formula	space group	system	functional	atomic volume [Å3/atom]	measured
Pd	Fm-3m	+3.6% uniaxial strain along [110]	rSCAN	15.0	unstrained Pd (Fm-3m): volume 14.75 Å³/atom (diffraction)
Al2GaN3	R3	-	PET-OMAD-S (machine-learned potential)	10.8	-
Ca2VAsO7	Cm	-0.5% uniaxial strain along [100]	PBEsol	14.4	-
Y2FeZnC	P4/mmm	+3.6% uniaxial strain along [110]	optB86b-vdW	17.9	-
In3AlSb3As	Pmm2	-	HSE06	31.7	-
AgAuHgSiSeTe3	P1	-	r²SCAN	29.6	-
TiSnS3Se	C2/m	-	r²SCAN	22.7	-
YScIn2N4	P4/mmm	+2.4% biaxial strain in the (001) plane	PET-OMAD-S (machine-learned potential)	13.2	-
MgSc2GeO6	R-3	-	r²SCAN	10.6	-
Ag2ZnI4	I-4	-	SevenNet-0 (machine-learned potential)	37.5	-
Hg3Sb2Cl2	P-1	-	LDA	31.1	-
RhPdZnAl	P4mm	-	rSCAN	13.7	-
La3Al2	Immm	-	SG4	27.8	-
WTiSiGe3	Amm2	-	r²SCAN	15.0	-
D1a MoNi4	-	-	LDA	10.9	volume 11.66 Å³/atom (diffraction)
BaSr3Sn2S8	C2	-	MACE-MPA-0 (machine-learned potential)	29.1	-
BaTeS2	P4mm	-	r²SCAN	28.6	-
BeCd2Zn2Te5	R3m	-	HSE06	30.1	-
Li2CaI4	Cmmm	-	r²SCAN	33.5	-
HgMg3Te3Se	R3m	-	r²SCAN	32.3	-
Ba2AgO2F	R-3m	-	LDA+U	21.2	-
BaAs2O4	R-3m	-	r²SCAN+D3(BJ)	16.9	-
Ca2LaTaO6	R-3	-	PBEsol	14.2	-
In2Ga2N3As	Pmm2	-	r²SCAN	15.9	-